Within SevenNet-l3i5 (machine-learned potential), CdAg₂SiTe₄ in I4̄2m is found to have a G_Hill of 11.43 GPa, an E_VRH of 30.95 GPa, a C11 of 46.63 GPa, a C12 of 30.62 GPa, a C13 of 29.89 GPa and a C33 of 43.51 GPa.
Within HSE06, CrGe₂ in I4/mmm is found to have a G_Hill of 138.4 GPa, an E_VRH of 326.5 GPa, a C11 of 316.6 GPa, a C12 of 97.57 GPa, a C13 of 95.82 GPa and a C33 of 317.2 GPa.
CuCoMo₆ in Pm3̄ was studied in MACE-MPA-0 (machine-learned potential), where its G_Hill equals 90.90 GPa, its E_VRH equals 244.5 GPa, its C11 equals 439.2 GPa, its C12 equals 174.6 GPa, its C44 equals 70.42 GPa and its Poisson's ratio (Hill) equals 0.345.
Al₂GaN₂P in P2₁ was studied in r²SCAN, where its G_Hill equals 88.05 GPa, its E_VRH equals 221.8 GPa, its Poisson's ratio (Hill) equals 0.260, its Vickers hardness (empirical model) equals 13.29 GPa and its vL (polycrystal) equals 8.455 km s⁻¹.
Within SevenNet-0 (machine-learned potential), GaZnNb₄C₂ in P6̄m2 is found to have a G_Hill of 49.68 GPa, an E_VRH of 133.9 GPa, a C11 of 204.9 GPa, a C12 of 108.2 GPa, a C13 of 122.0 GPa and a C33 of 202.5 GPa.
Within PET-OMat-S (machine-learned potential), Al₃In₂P₄Sb in R3m is found to have a G_Hill of 32.76 GPa, an E_VRH of 83.72 GPa, a C11 of 109.5 GPa, a C12 of 39.36 GPa, a C13 of 35.83 GPa and a C33 of 125.1 GPa.
Within MACE-MPA-0 (machine-learned potential), TaRuSi in Cmcm is found to have a G_Hill of 89.79 GPa, an E_VRH of 240.6 GPa, a Poisson's ratio (Hill) of 0.340, a vL (polycrystal) of 5.684 km s⁻¹, a polycrystalline transverse sound velocity of 2.800 km s⁻¹ and a Debye temperature from elastic constants of 379.6 K. Experimentally, TaRuSi (orthorhombic TiFeSi type, Ima2) has a Debye temperature of 296 K (ceramic, calorimetric, low-temperature specific heat).
LaPd2Au in P4/mmm was studied in PET-OMAD-S (machine-learned potential), where its G_Hill equals 22.65 GPa, its E_VRH equals 63.51 GPa, its C11 equals 154.2 GPa, its C12 equals 88.62 GPa, its C13 equals 85.01 GPa and its C33 equals 145.1 GPa.
Within PET-OMat-S (machine-learned potential), In₄Ti₃ZrSc₄ in C2/m is found to have a G_Hill of 42.07 GPa, an E_VRH of 107.3 GPa, a Γ-point frequency of the computational cell's topmost phonon branch of 228.5 cm^-1, an alloy formation enthalpy from the P63/mmc parent compounds ScZrIn and ScTiIn of -0.111 meV atom⁻¹, a Poisson's ratio (Hill) of 0.275 and a vL (polycrystal) of 4.910 km s⁻¹.
Ga₂Mg₂S₂Se₃ in P3̄m1 was studied in PET-OMat-S+D3(BJ) (machine-learned potential), where its G_Hill equals 21.61 GPa, its E_VRH equals 54.78 GPa, its C11 equals 96.22 GPa, its C12 equals 34.05 GPa, its C13 equals 15.22 GPa and its C33 equals 53.54 GPa.
CuSrBaGe in R3m was studied in PET-MAD-S 1.6 (machine-learned potential), where its G_Hill equals 8.55 GPa, its E_VRH equals 22.14 GPa, its C11 equals 52.89 GPa, its C12 equals 9.55 GPa, its C13 equals 4.85 GPa and its C33 equals 27.49 GPa.
Within PET-MAD-S 1.6 (machine-learned potential), InBAl₆N₈ in P3m1 is found to have a G_Hill of 76.51 GPa, an E_VRH of 202.8 GPa, a C11 of 278.2 GPa, a C12 of 174.2 GPa, a C13 of 109.2 GPa and a C33 of 402.8 GPa.